{"formula": "defect chalcopyrite HgGa2S4", "sg": "I-4", "xc": "PET-OMat-S (machine-learned potential)", "volume [Å³/atom]": 24, "observed": "volume = 22.21 Å³/atom (diffraction)"}
{"formula": "CuAu-ordered InGaP2", "sg": "P-4m2", "xc": "DFT (LDA)", "volume [Å³/atom]": 22}
{"formula": "δ-molybdenum mononitride", "sg": "P6₃mc, No. 186", "case": "-1% (0001) biaxial strain", "xc": "DFT (LDA)", "volume [Å³/atom]": 10, "observed": "unstrained MoN (P63mc): volume = 10.01 Å³/atom (diffraction)"}
{"formula": "FeS₂SbSe₂", "sg": "P-6m2, No. 187", "xc": "rVV10", "remark": "not the ground state", "volume [Å³/atom]": 22}
{"formula": "O₅TaV", "sg": "Cmcm, No. 63", "case": "6 GPa", "xc": "DFT-PBEsol", "volume [Å³/atom]": 15, "observed": "O5TaV (Pnma) at ambient pressure: volume = 16.19 Å³/atom (diffraction)"}
{"formula": "Al₂Ti", "sg": "Immm, No. 71", "xc": "EAM (force field)", "remark": "doubtful: it relaxed to a cell whose proportions differ from the given one's by over 8%", "volume [Å³/atom]": 17, "observed": "Al2Ti (Cmmm): volume = 16.09 Å³/atom (diffraction)"}
{"formula": "CuCo2O4", "sg": "R3m", "case": "+2% uniaxial strain along [0001]", "xc": "DFT-PBEsol", "volume [Å³/atom]": 9}
{"formula": "BInSb₂", "sg": "R3m, No. 160", "case": "1.5 GPa", "xc": "PET-OMAD-S (machine-learned potential)", "volume [Å³/atom]": 24}